Simulation summary

With PBEsol, we obtain for orthorhombic B3 C1 La2 [#38] (remark: doubtful: the cell and its end members may not have kept one structure) a mixing enthalpy with respect to I4/mmm LaC2 and I4/mmm LaB2 of -18.72 meV per atom.
Calculations on a (001)-oriented surface of orthorhombic PdSi (6.0 Å thick film) with PBE yield a workfunction of 4.55 eV.
With PBE, we obtain for the (100) surface of Cu3Al [Pmmn] (4.2 Å film) an electronic density of states near the Fermi level (within about 0.2 eV) of 0.410 states/eV per atom.
With PBEsol, we obtain for a neutral vacant Sr site (Va_Sr) in orthorhombic O3 Sn1 Sr1 [#74] (30-atom host supercell) a calculated largest energy gap near the Fermi level of 1.727 eV and a calculated energy of the lowest unoccupied state relative to the highest occupied state of 0.000 eV. When undoped O3 Sn1 Sr1 (Pnma) is measured, the band gap is 4.1 eV.
With PBEsol, we obtain for a Ge atom occupying a Sn lattice site (Ge_Sn) in zinc blende SnSi (substitution level 1/16) a ΔE_sub of -0.07 eV.
With PET-OMat-S (machine-learned potential), we obtain for a (110)-oriented surface of tetragonal C1 N3 Ti4 [#123] (10.7 Å thick film) a surface energy σ of 1.19 J/m2.
Calculations on a (010)-oriented surface of orthorhombic P2 S1 Si2 [#36] (6.3 Å thick film) with PBEsol yield an electron affinity (EA) of 4.23 eV.
With RPBE, we obtain for a (001)-oriented slab of Si6 Ta2 W1 (t_film ≈ 13 Å, surface ∥ parent {0001}_hex, V replacing the outermost Ta) an electronic density of states near the Fermi level (within about 0.2 eV) of 0.561 states/eV per atom, a spin polarisation of the electronic states near the Fermi level of -18.61 % and a largest single-site spin moment (m_max) of 0.860 μ_B.
Calculations on ZrTiGe2Si2 [C2] with PBEsol yield a V/N of 15.8 Å3/atom.
With PBEsol, we obtain for a 2D sheet of Cd3 Mg1 O8 Sn4 a mean distance to the closest neighbouring atom of 2.114 Å, a thickness d from the bottommost to the topmost atom of 1.848 Å, a lattice constant a of 8.074 Å, an average distance from Cd to its 4 nearest neighbors of 2.165 Å and an average distance from Mg to its 4 nearest neighbors of 1.982 Å.
Calculations on a N atom occupying an O lattice site (N_O) (site 1 of 3) in trigonal Al2 Lu1 O6 Sc1 [#164] (substitution level 1/18) with SevenNet-0 (machine-learned potential) yield a ΔE_sub of 5.20 eV.
With MACE-MPA-0 (machine-learned potential), we obtain for monoclinic Al1 Ga1 N4 Sc1 Y1 [#8] a V/N of 12.1 Å3/atom.
Calculations on monoclinic As1 Ga2 N1 [#8] with MACE-MPA-0+D3(BJ) (machine-learned potential) yield a V/N of 16.3 Å3/atom.
With PBE+D3(BJ), we obtain for a sheet of InGaSe2 [R3m] (4 layers) a mean distance to the closest neighbouring atom of 2.573 Å, a thickness d from the bottommost to the topmost atom of 29.57 Å and an average layer-to-layer distance of 8.148 Å.
Calculations on SnSi3CGe3 [Amm2] with MACE-MPA-0 (machine-learned potential) yield a θD from elastic constants of 298.1 K.
Calculations on orthorhombic In4 Se3 [#58] with PET-OMat-S+D3(BJ) (machine-learned potential) yield a formation energy per atom of -0.42 eV/atom.
Calculations on a (110)-oriented surface of zinc blende SiGe (H-terminated 7.9 Å slab) with HSE06@PBE yield a calculated band-gap energy of 1.85 eV. When Si0.5Ge0.5 (alloy, amorphous) is measured, the optical gap is 1.45 eV (film, hydrogenated a-Si,Ge:H, about 50 at.% Ge, glow discharge, Tauc plot).
Calculations on a (111)-oriented surface of L12 VPt3 (6.8 Å thick film) with PBE yield a workfunction of 5.21 eV.
Calculations on the (010) surface of wolframite-type ScTaO4 [P2/c] (11.3 Å film) with r²SCAN+D3(BJ) yield a surface energy σ of 1.25 J/m2.
With PBEsol, we obtain for a Cd atom occupying a Cu lattice site (Cd_Cu) (next to 3 Ag and 8 Al) in trigonal Ag1 Al6 Co1 Cu2 [#156] (substitution level 1/6) an electronic density of states near the Fermi level (within about 0.4 eV) of 0.244 states/eV per atom.
Calculations on a (0001)-oriented surface of rhombohedral Al1 In1 Te3 [#148] (19.5 Å thick film) with PBE+D3(BJ) yield an electron affinity (EA) of 5.08 eV.
With PBE, we obtain for triclinic Ge1 Hf2 O8 Si1 [#2] a formation energy per atom of -2.65 eV/atom.
With PBEsol, we obtain for a neutral vacant Te site (Va_Te) in tetragonal Te1 Zn1 [#119] ((001)-oriented, in-plane biaxial strain of +1.5%, supercell size 32 atoms) a mean outward relaxation of the nearest neighbours around the defect of -0.084 Å and a maximum host-atom displacement of 0.923 Å.
Calculations on a C atom occupying a N lattice site (C_N) (site 2 of 6) in trigonal Ga5 In1 N6 [#156] (5.56% C substitution) with LDA yield a lattice constant a of 3.209 Å, a unit-cell edge length c of 15.86 Å, an average of the 4 shortest interatomic distances from the doping site of 1.949 Å and a relative change in volume per atom of 0.503 %.
With optB88-vdW, we obtain for the (010) surface of TaNbAl6 [C2/m] (5.8 Å film) (remark: doubtful: it includes the strain energy of another functional's geometry) a surface energy σ of 2.04 J/m2.
Calculations on a neutral Hf vacancy in HfZr3CN3 [Pmmm] (32-atom cell) with r²SCAN+SOC yield an electronic density of states near the Fermi level (within about 0.4 eV) of 0.226 states/eV per atom.
With PBE, we obtain for a (100)-oriented slab of Ge1 Ru2 Si1 (ca. 10 Å thick, outermost germanium exchanged for tin) a mean distance to the closest neighbouring atom of 2.459 Å, a thickness d from the bottommost to the topmost atom of 8.851 Å and a nearest-neighbor distance between a substituted site and the rest of the film of 2.683 Å.
Calculations on monoclinic Mg3 Pb1 S3 Se3 Sn2 [#8] with PBE0@PBE yield a calculated band-gap energy of 1.64 eV.
Calculations on a 2D sheet of monoclinic Mo1 Te4 Ti1 [#12] (1-layer-thick film) with rev-vdW-DF2 yield a workfunction of 5.26 eV.
Calculations on a (100)-oriented surface of monoclinic Ge2 Nb1 Si2 W1 [#12] (12.2 Å thick film) with r²SCAN yield a surface energy σ of 1.74 J/m2.
With r²SCAN, we obtain for monoclinic Fe2 Se1 Te3 [#6] an average distance from Te to its 3 nearest neighbors of 2.533 Å and an average distance from Se to its 3 nearest neighbors of 2.478 Å.
With PET-OMat-S (machine-learned potential), we obtain for a Cd atom occupying a Li lattice site (Cd_Li) in orthorhombic Au1 Li1 S1 [#70] (substitution level 1/8) a ΔE_sub of 2.13 eV.